Calculated properties

Calculations on LiPbAs in P4/nmm with PET-OMAD-S+D3(BJ) (machine-learned potential) yield a volume of 20.3 Å^3/atom.
With PBEsol, we obtain for BiSbNb2O8 in I-4 a volume of 12.9 Å^3/atom.
With LDA, we obtain for TiIrCu in Cmcm a near-Fermi-level density of states (DOS, window half-width ≈ 0.2 eV) of 0.684 states/eV per atom.
Calculations on LiVZr in No. 129 (under 2.5 GPa) with HSEsol yield a near-Fermi-level density of states (DOS, window half-width ≈ 0.2 eV) of 0.593 states/eV per atom.
With HSE06, we obtain for Hf$_2$N$_3$Zr$_2$ in No. 139 a calculated bandgap of 0.00 eV.
With HSE06, we obtain for AlMnNb in No. 194 a calculated bandgap of 0.00 eV.
With sX-LDA, we obtain for aluminum monosulfide in No. 194 (fixed GaS cell) a calculated bandgap of 1.68 eV.
With MACE-MPA-0 (machine-learned potential), we obtain for As$_2$O$_2$SeSr$_2$Te$_2$ in No. 12 a bulk modulus K of 31 GPa.
Calculations on BaPdZn2Ga in Imm2 (at 2 GPa) with PBEsol yield a lowest optical phonon frequency at Γ (imaginary shown as negative) of 34.65 cm^-1.
Calculations on CuMg$_2$Sc in No. 216 with AM05+SOC yield a near-Fermi-level density of states (DOS, window half-width ≈ 0.2 eV) of 0.612 states/eV per atom and an average v$_F$ of 3.843 10⁵ m/s.
With PBEsol, we obtain for BiNaSe$_2$ in No. 166 (fixed NaErSe$_2$ cell) a calculated bandgap of 1.07 eV.
Calculations on Ru7Al2 in P-3m1 with PBEsol+DMFT yield a long-time d-shell moment in the paramagnet (maximum over sites) of 0.897 μB, a max. instantaneous d moment of 1.759 μB and a quasi-particle mass in units of the bare band mass of 1.680.
With r2SCAN, we obtain for LuO$_8$V$_2$Y in No. 82 (fixed LuInV$_2$O$_8$ cell) (remark: without LO-TO splitting) a maximum zone-center phonon frequency (no LO-TO splitting) of 867 cm^-1.
Calculations on As$_3$MgP in No. 7 with BEEF-vdW yield a Hill shear modulus of 28.19 GPa, a VRH-averaged elastic modulus E of 70.23 GPa, a maximum zone-centre phonon frequency ω$_{max}$ of the modelled cell of 360.1 cm^-1, an energy of mixing ΔE$_{mix}$ (reference states: MgP$_4$ and MgAs$_4$, both in space group P21/c) of 26.91 meV per atom, a polycrystalline Poisson's ratio ν (Hill average) of 0.245 and a v$_L$ (polycrystal) of 4.578 km/s.
Calculations on Ga4B2As3Sb3 in P3m1 (+1.5% biaxial strain in the (0001) plane) with LDA yield an E(ε) − E(0) of 4.460 meV per atom and a half-trace of the in-plane stress tensor (compression negative) of 2.119 GPa.
With r2SCAN+D3(BJ), we obtain for O$_9$Te$_4$ in No. 148 a volume of 14.1 Å^3/atom. Experimentally, it has a volume of 13.97 Å³/atom (diffraction).